D03 Fe3Ga in Fm-3m by PBEsol → electronic density of states near the Fermi level (within about 0.2 eV) 0.813 states/eV per atom, mean Fermi velocity ⟨vF⟩ 2.582 10⁵ m/s, degree of spin polarisation around EF -41.72 %, max. atomic spin moment ms 2.366 Bohr magnetons; vs observed: ordered moment 2.5 μB (for Fe)
TiMoC in P3m1 by revPBE → electronic density of states near the Fermi level (within about 0.2 eV) 0.610 states/eV per atom, mean Fermi velocity ⟨vF⟩ 2.001 10⁵ m/s
trigonal Ti4In2CO in No. 164, -1.5% (0001) biaxial strain, out-of-plane dimension fixed by PBEsol+U → electronic density of states near the Fermi level (within about 0.2 eV) 0.486 states/eV per atom
delta-WN in No. 187, (11-20) biaxial strain, ε = -1% by revPBE → electronic density of states near the Fermi level (within about 0.2 eV) 0.515 states/eV per atom, mean Fermi velocity ⟨vF⟩ 6.970 10⁵ m/s, E(ε) − E(0) 4.808 meV atom⁻¹, mean biaxial stress (tension positive) -7.638 GPa
orthorhombic TiSi in No. 65, -3% strain along [001], no Poisson relaxation by r2SCAN+rVV10 → electronic density of states near the Fermi level (within about 0.2 eV) 0.505 states/eV per atom, E(ε) − E(0) 12.16 meV atom⁻¹, stress along the uniaxial loading direction (positive for tension) -9.123 GPa
trigonal Hf2TiSe4Te2 in No. 156, (0001) biaxial strain, ε = +0.8% by PBE+D3(BJ) (remark: doubtful) → electronic density of states near the Fermi level (within about 0.2 eV) 0.237 states/eV per atom
monoclinic Si3Sn in No. 8 by PBEsol → electronic density of states near the Fermi level (within about 0.2 eV) 0.431 states/eV per atom
Cs2LiAsI6 in P4/mmm by PBEsol → electronic density of states near the Fermi level (within about 0.2 eV) 0.347 states/eV per atom
hexagonal SnGe in No. 187, (11-20) biaxial strain, ε = +2% by LAK → electronic density of states near the Fermi level (within about 0.2 eV) 0.011 states/eV per atom
tetragonal Ag2CuIn in No. 119, at the lattice parameters of Ag2CuAl by AM05 → electronic density of states near the Fermi level (within about 0.2 eV) 0.285 states/eV per atom, mean Fermi velocity ⟨vF⟩ 11.62 10⁵ m/s
Fe3Co2Pd5 in C2/m, +0.8% biaxial strain in the (100) plane by LDA → electronic density of states near the Fermi level (within about 0.2 eV) 1.020 states/eV per atom, degree of spin polarisation around EF -72.25 %, max. atomic spin moment ms 2.967 Bohr magnetons
orthorhombic SiC in No. 51, at the lattice parameters of GeC by PBEsol → electronic density of states near the Fermi level (within about 0.2 eV) 0.144 states/eV per atom
Li2AuBi in Fm-3m by LDA → electronic density of states near the Fermi level (within about 0.2 eV) 0.295 states/eV per atom, mean Fermi velocity ⟨vF⟩ 10.98 10⁵ m/s
cubic AgCu2Sn in No. 216 by LDA → electronic density of states near the Fermi level (within about 0.2 eV) 0.216 states/eV per atom, mean Fermi velocity ⟨vF⟩ 12.18 10⁵ m/s
orthorhombic FeRhPtAl in No. 47 by LDA → electronic density of states near the Fermi level (within about 0.2 eV) 1.001 states/eV per atom, mean Fermi velocity ⟨vF⟩ 2.528 10⁵ m/s, degree of spin polarisation around EF -69.16 %, max. atomic spin moment ms 2.836 Bohr magnetons
orthorhombic Ag5CuSn2 in No. 25, +0.5% uniaxial deformation along [010] by r2SCAN+D3(BJ) → electronic density of states near the Fermi level (within about 0.2 eV) 0.259 states/eV per atom
Ga2SeTe2, sheet by r²SCAN → electronic density of states near the Fermi level (within about 0.2 eV) 0.359 states/eV per atom
Ag3Sb in P-6m2, +1% biaxial strain in the (0001) plane by vdW-DF2 (remark: doubtful) → electronic density of states near the Fermi level (within about 0.2 eV) 0.402 states/eV per atom, mean Fermi velocity ⟨vF⟩ 8.623 10⁵ m/s
tetragonal In2AsN in No. 115 by vdW-DF (remark: doubtful) → electronic density of states near the Fermi level (within about 0.2 eV) 0.134 states/eV per atom
tetragonal TiMoRu2 in No. 123, +2% uniaxial deformation along [001] by PBE → electronic density of states near the Fermi level (within about 0.2 eV) 0.774 states/eV per atom, mean Fermi velocity ⟨vF⟩ 4.393 10⁵ m/s, stress along the uniaxial loading direction (positive for tension) 3.838 GPa
monoclinic AlBAs2 in No. 12 by r²SCAN → electronic density of states near the Fermi level (within about 0.2 eV) 0.071 states/eV per atom
monoclinic TaWMo2P4 in No. 8 by PBE → electronic density of states near the Fermi level (within about 0.2 eV) 0.510 states/eV per atom
HfNi2Si2 in I4/mmm, +3% biaxial strain in the (100) plane, other dimensions held by PBEsol → electronic density of states near the Fermi level (within about 0.2 eV) 0.555 states/eV per atom, E(ε) − E(0) 29.98 meV atom⁻¹, mean biaxial stress (tension positive) 11.41 GPa
tetragonal VMoCo2Si2 in No. 115, pressure: 1.5 GPa by PBEsol (remark: doubtful) → electronic density of states near the Fermi level (within about 0.2 eV) 0.957 states/eV per atom
tetragonal K2Sn2H5Br in No. 123, pressure: 1 GPa by r²SCAN (remark: doubtful) → electronic density of states near the Fermi level (within about 0.2 eV) 0.057 states/eV per atom
tetragonal ZrGa3 in No. 139, at the lattice parameters of TiGa3 by r²SCAN → electronic density of states near the Fermi level (within about 0.2 eV) 0.242 states/eV per atom, mean Fermi velocity ⟨vF⟩ 8.087 10⁵ m/s
orthorhombic Fe3NiB2 in No. 42, under +1.12% shear between [001] and [100] by LDA → electronic density of states near the Fermi level (within about 0.2 eV) 0.614 states/eV per atom, degree of spin polarisation around EF -15.56 %, max. atomic spin moment ms 2.179 Bohr magnetons
cubic TiMoAl in No. 216 by r²SCAN → electronic density of states near the Fermi level (within about 0.2 eV) 1.413 states/eV per atom, mean Fermi velocity ⟨vF⟩ 2.272 10⁵ m/s
tetragonal PbSnO2S in No. 123, pressure: 3 GPa by r2SCAN+rVV10 → electronic density of states near the Fermi level (within about 0.2 eV) 0.015 states/eV per atom
trigonal Pt3TeSe5 in No. 156, (0001) biaxial strain, ε = +3% by PBE (remark: doubtful: the average over energy may be far from the value at the Fermi level itself, and can even change the other way) → electronic density of states near the Fermi level (within about 0.2 eV) 0.277 states/eV per atom
tetragonal CuIn4 in No. 139, -3% uniaxial deformation along [100] by RPBE → electronic density of states near the Fermi level (within about 0.2 eV) 0.411 states/eV per atom
monoclinic CoGe, under +3% shear between [010] and [100] by r²SCAN → electronic density of states near the Fermi level (within about 0.2 eV) 0.523 states/eV per atom